{"compound": "VS2", "space_group": "P-3m1", "method": "rev-vdW-DF2", "c13 [GPa]": 17.53, "c33 [GPa]": 48.27, "c44 [GPa]": 19.74, "ν_VRH": 0.200}
{"compound": "ordered Zr₀.₅Hf₀.₅N", "space_group": "P4/mmm", "method": "optB88-vdW", "c13 [GPa]": 108.1, "c33 [GPa]": 547.9, "c44 [GPa]": 114.9, "ν_VRH": 0.253, "polycrystalline longitudinal elastic wave velocity v_l [km/s]": 6.617, "aggregate shear-wave velocity V_S [km/s]": 3.807}
{"compound": "ordered In₀.₅Ga₀.₅Se", "space_group": "R3m", "method": "PBE+D3(BJ)", "c13 [GPa]": 12.61, "c33 [GPa]": 36.63, "c44 [GPa]": 11.50}
{"compound": "wurtzite AlN", "space_group": "P63mc", "method": "LDA", "c13 [GPa]": 103.0, "c33 [GPa]": 368.8, "c44 [GPa]": 119.3, "ν_VRH": 0.240, "Vickers hardness predicted by an empirical model [GPa]": 19.32, "polycrystalline longitudinal elastic wave velocity v_l [km/s]": 10.56, "measured": "C13 = 99 GPa (wurtzite, 298 K), C33 = 395 GPa (hexagonal, single crystal, 298 K), C44 = 118 GPa (hexagonal, single crystal, 298 K), Poisson's ratio = 0.25 (ceramic, 298 K), Vickers hardness = 12 GPa (wurtzite, ceramic, 298 K), longitudinal speed of sound = 11 km/s"}
{"compound": "HfMoN2", "space_group": "P-6m2", "method": "PBEsol", "c13 [GPa]": 174.2, "c33 [GPa]": 669.5, "c44 [GPa]": 194.4, "ν_VRH": 0.241, "polycrystalline longitudinal elastic wave velocity v_l [km/s]": 7.010, "aggregate shear-wave velocity V_S [km/s]": 4.092}
{"compound": "Be₃HgS₂Te₂", "space_group": "R3m", "method": "PBE", "c13 [GPa]": 32.94, "c33 [GPa]": 132.2, "c44 [GPa]": 28.93}
{"compound": "MgHgS2", "space_group": "R3m", "method": "vdW-DF-cx", "c13 [GPa]": 42.11, "c33 [GPa]": 78.48, "c44 [GPa]": 11.74, "ν_VRH": 0.392, "polycrystalline longitudinal elastic wave velocity v_l [km/s]": 3.909, "aggregate shear-wave velocity V_S [km/s]": 1.645}
{"compound": "ordered W₀.₂₅Mo₀.₇₅S₂", "space_group": "P6̄m2", "method": "PBE+D3(BJ)", "c13 [GPa]": 10.51, "c33 [GPa]": 63.18, "c44 [GPa]": 20.79, "ν_VRH": 0.204}
{"compound": "NaLiHgTe₂", "space_group": "P4̄m2", "method": "PBEsol", "c13 [GPa]": 23.50, "c33 [GPa]": 46.83, "c44 [GPa]": 10.66, "ν_VRH": 0.331, "polycrystalline longitudinal elastic wave velocity v_l [km/s]": 2.906, "aggregate shear-wave velocity V_S [km/s]": 1.461}
{"compound": "CSi3", "space_group": "P3m1", "method": "PBEsol", "c13 [GPa]": 92.01, "c33 [GPa]": 309.3, "c44 [GPa]": 63.83, "ν_VRH": 0.277, "Vickers hardness predicted by an empirical model [GPa]": 8.566, "polycrystalline longitudinal elastic wave velocity v_l [km/s]": 8.167}
{"compound": "ordered AlTe₀.₅Se₀.₅", "space_group": "R3m", "method": "LDA", "c13 [GPa]": 11.29, "c33 [GPa]": 31.07, "c44 [GPa]": 8.12, "ν_VRH": 0.256}
{"compound": "ZrSi5N8", "space_group": "R-3m", "method": "GFN1-xTB (tight binding)", "c13 [GPa]": 139.1, "c33 [GPa]": 440.7, "c44 [GPa]": 139.1, "ν_VRH": 0.232, "polycrystalline longitudinal elastic wave velocity v_l [km/s]": 9.943, "aggregate shear-wave velocity V_S [km/s]": 5.876}
{"compound": "ZnSnO3", "space_group": "R32", "method": "PBEsol", "c13 [GPa]": 111.1, "c33 [GPa]": 246.6, "c44 [GPa]": 52.93, "ν_VRH": 0.351, "polycrystalline longitudinal elastic wave velocity v_l [km/s]": 6.040, "aggregate shear-wave velocity V_S [km/s]": 2.894}
{"compound": "ordered Mg₀.₂Zn₀.₈O", "space_group": "R3m", "method": "PBEsol", "c13 [GPa]": 93.93, "c33 [GPa]": 226.5, "c44 [GPa]": 34.90}
{"compound": "Ag₂ScAlO₄", "space_group": "P3̄m1", "method": "r2SCAN", "c13 [GPa]": 79.86, "c33 [GPa]": 428.5, "c44 [GPa]": 13.37, "ν_VRH": 0.361}
{"compound": "wurtzite InP", "space_group": "P63mc", "method": "PBE", "c13 [GPa]": 30.49, "c33 [GPa]": 119.3, "c44 [GPa]": 25.77, "ν_VRH": 0.278, "Vickers hardness predicted by an empirical model [GPa]": 4.669, "polycrystalline longitudinal elastic wave velocity v_l [km/s]": 4.686, "measured": "InP (F-43m): Poisson's ratio = 0.292 (isotropic average of measured elastic constants), Knoop hardness = 4.51 GPa, longitudinal speed of sound = 4.99 km/s"}